Ba2FeWO6 (I4/mmm): theory against experiment

Lattice constant a. Calculations give 5.9 Å with PBE+U. Measurements give 5.745 Å (diffraction).

Volume. Calculations give 13.63 Å³/atom with r2SCAN+U and 14.12 Å³/atom with PBE+U. In the lab it is 13.38 Å³/atom (diffraction).

Lattice constant c. Calculations give 8.111 Å with PBE+U. Measurements give 8.111 Å (diffraction).